## Rh6PdCu (C2/m)
DFT-HSE06 results
formation energy: 0.06 eV atom⁻¹

## hexagonal Fe3Ge
DFT-r2SCAN results
mean atomic volume: 12.3 Å³ per atom
experimental value: volume = 12.21 Å³/atom (diffraction)

## Au1 Cu1 K2 Se2 (C2/m, #12), constrained to the Rb2AuCuSe2 lattice
DFT-PBEsol results
bulk modulus B: 11 GPa

## C2 Rh1 U2 (I4/mmm, #139)
DFT-PBEsol results
magnetization M: 0.33 μ_B/atom